First-principles data

| formula | space group | case | expt. | functional | remark | result |
|---|---|---|---|---|---|---|
| Ga3In2AlAs6(10-10) surface | P31m, no. 157 | 18.4 Å thick layer | - | PBEsol+D3(BJ) | - | electron affinity 4.19 eV |
| CrMo2Ta3N6 | P3m1, no. 156 | oxygen-for-nitrogen substitution (site 6 of 6), 16.7% O-doped | - | r2SCAN | - | density of states within about 0.4 eV of the Fermi level 0.461 states/eV per atom |
| CuP2 | P2_1/c, no. 14 | silver-for-copper substitution, 1 of 8 replaced | undoped CuP2 (P21/c): band gap 1.55 eV (optical absorption edge at room temperature) | PBE | - | theoretical widest gap near the Fermi level 0.869 eV; theoretical gap between filled and empty levels 0.869 eV |
| arsenopyrite (FeAsS) | - | (1 0 0) face, 10.4 Å thick layer | - | LDA | doubtful | ionization potential 5.11 eV |